Calculated properties

DyFe5Al7 (space group Imm2) / r2SCAN (remark: 4f moments left out) / magnetic moment: 0.81 μB/atom [experimental value: DyFe5Al7 (alloy, I4/mmm): saturation moment per atom = 0.1615 μB (2 K, magnetization along the easy [100] axis)]
ordered Ga0.2Al0.8Sb (space group Imm2) / r2SCAN / energy cost of separating out antimony as the elemental solid: 0.45 eV per Sb atom
CaMgS2 (space group R-3m) / r²SCAN+rVV10 / atomic volume: 20.1 Å3/atom
Ca5Al2(121) surface (space group Ibam) / r2SCAN / E_surf: 0.52 J/m2
Zr2TcRu (space group Fm-3m) / r2SCAN / atomic volume: 17.4 Å3/atom
YCuTe2 (space group P3m1) / r2SCAN / enthalpy of formation: -1.06 eV atom⁻¹
MgRhGe2 (space group Cmcm) / r2SCAN / enthalpy of formation: -0.41 eV atom⁻¹
BaGaGe (space group P63/mmc) / r2SCAN / crystallographic density D_x: 5.55 g/cc / energy above the convex hull of competing phases: -6 meV/atom / cohesion energy: 3.57 eV atom⁻¹ / Fermi-level density of states: 0.45 per eV per atom
BaMg3TiN4 (space group P-1) / r2SCAN / bulk modulus B: 107 GPa
antiperovskite Ni3CdN / PBEsol+DMFT at 600 K with a fixed double counting / magnetic-ion character at the poorer band edge in DMFT, set to 0 if gapless or if a wide band determines the gap: 0.00 %
ZnAlSbTe (space group Pmn21) / r²SCAN+rVV10 / enthalpy of formation: -0.38 eV atom⁻¹
monoclinic ZrO2 (space group P21/c) / r2SCAN / bulk modulus B: 189 GPa [experimental value: bulk modulus = 187 GPa (single crystal, average of single-crystal elastic constants from Brillouin scattering)]